LiGaGe (F-43m, no. 216) was studied in DFT-PBE, where its calculated bandgap equals 0.00 eV.

Nd2NiPtO6 (P21/c) was studied in r2SCAN+U (remark: 4f moments left out), where its net magnetic moment μ equals 0.00 μB/atom.

As$_{3}$NS$_{3}$ (R3m, no. 160) was studied in r2SCAN+D4, where its calculated bandgap equals 1.32 eV.

Within DFT-PBE, K$_{3}$CoS$_{3}$ (C2/m, no. 12) is found to have a formation enthalpy of -0.85 eV/atom.

Within r2SCAN+D3, Hg$_{3}$Te$_{2}$Cl$_{2}$ (I2$_{1}$3, no. 199) is found to have a calculated bandgap of 2.17 eV. In the lab, Hg3Te2Cl2 (I213) shows a band gap of 3.0 eV.

Within DFT-PBE, K2PdP2 (Cmcm) is found to have a calculated minimum direct band gap of 1.08 eV.

Within DFT (r2SCAN), Li$_{3}$ScIrO$_{6}$ (C2, no. 5) is found to have a largest atom-resolved magnetic moment of 1.08 Bohr magnetons, a saturation magnetization of 0.00 T and an energetic preference for ferromagnetism over the lowest-lying alternative ordering of -69 meV per magnetic atom.

CoMnSi$_{2}$N$_{4}$ (C2, no. 5) was studied in DFT (r2SCAN), where its formation enthalpy equals -0.88 eV/atom.

Within DFT-PBE, CdSiP2 (I-42d) is found to have a ρ$_{calc}$ of 3.88 g/cm^3 and an atomisation energy per atom of 3.29 eV/atom. Experimentally, it has a density of 3.97 g/cm³ (chalcopyrite, pycnometric).

CsK$_{2}$ (P6$_{3}$/mmc, no. 194) was studied in DFT-PBE, where its average volume per atom equals 88.4 Å³/atom. As measured, CsK2 (P63/mmc) has a volume of 87.50 Å³/atom (diffraction).

Within r2SCAN+rVV10, TlAl$_{3}$Te$_{5}$ (P2$_{1}$/m, no. 11) is found to have a formation enthalpy of -0.46 eV/atom.

Within DFT (r2SCAN), TiMn2Pt3Sb3 (Cc) is found to have a largest atom-resolved magnetic moment of 4.24 Bohr magnetons, a saturation magnetization of 0.58 T, an unsigned degree of spin polarisation at E$_{F}$ of 100 % and an energetic preference for ferromagnetism over the lowest-lying alternative ordering of 45 meV per magnetic atom.

SrMnTc$_{2}$O$_{6}$ (Pmc2$_{1}$, no. 26) was studied in r2SCAN+U, where its calculated minimum direct band gap equals 1.32 eV.

VF$_{2}$ (Pa-3, no. 205) was studied in DFT-PBE, where its largest atom-resolved magnetic moment equals 2.24 Bohr magnetons, its saturation magnetization equals 0.00 T and its energetic preference for ferromagnetism over the lowest-lying alternative ordering equals -4 meV per magnetic atom.

TlYI$_{4}$ (P4/mmm, no. 123) was studied in DFT (r2SCAN), where its ρ$_{calc}$ equals 5.30 g/cm^3, its energy above the convex hull of competing phases equals 252 meV atom⁻¹ and its atomisation energy per atom equals 2.97 eV/atom.

MnCoB (Pmma, no. 51) was studied in DFT (r2SCAN), where its largest atom-resolved magnetic moment equals 3.37 Bohr magnetons, its saturation magnetization equals 0.00 T, its unsigned degree of spin polarisation at E$_{F}$ equals 0.0 % and its energetic preference for ferromagnetism over the lowest-lying alternative ordering equals -5.5 meV per magnetic atom.

NaZn$_{2}$InS$_{4}$ (R-3m, no. 166) was studied in r2SCAN+rVV10, where its net magnetic moment μ equals 0.00 μB/atom.

Within HSE06+D3, NaBiS$_{2}$ (C2, no. 5) is found to have a calculated minimum direct band gap of 1.37 eV and a ρ$_{calc}$ of 5.47 g/cm^3. In the lab, NaBiS2 (alloy, Fm-3m) shows a band gap of 1.4 eV (nanostructure, optical absorption).

Within DD-r2SCANH with spin-orbit coupling, Sr$_{3}$SiO$_{3}$ (I-42m, no. 121) is found to have a calculated bandgap of 2.55 eV.

Within G₀W₀@HSE06, AgMnF3 (#167) (start: HSE06) is found to have an E$_{g}$ (G0W0/HSE06) of 4.78 eV, a G0W0/HSE06 lowest spin-allowed direct bandgap of 4.86 eV, a spin splitting of the conduction band edge (HSE06+G0W0) of 0.00 eV and a valence band edge spin splitting (HSE06+G0W0) of 0.00 eV.

Within DFT (r2SCAN), Np2Ni2Sn (P4/mbm) is found to have a formation enthalpy of -0.41 eV/atom.

Ni$_{2}$PdBr$_{6}$ (C2/m, no. 12) was studied in r2SCAN+rVV10, where its ρ$_{calc}$ equals 5.42 g/cm^3 and its energy above the convex hull of competing phases equals 23 meV atom⁻¹.

TiRe$_{2}$Co$_{3}$P$_{3}$ (Amm2, no. 38) was studied in DFT (r2SCAN), where its net magnetic moment μ equals 0.22 μB/atom.

Within r2SCAN+U, Ca2CrNbO6 (P21/c) is found to have a ρ$_{calc}$ of 4.65 g/cm^3 and an energy above the convex hull of competing phases of -26 meV atom⁻¹.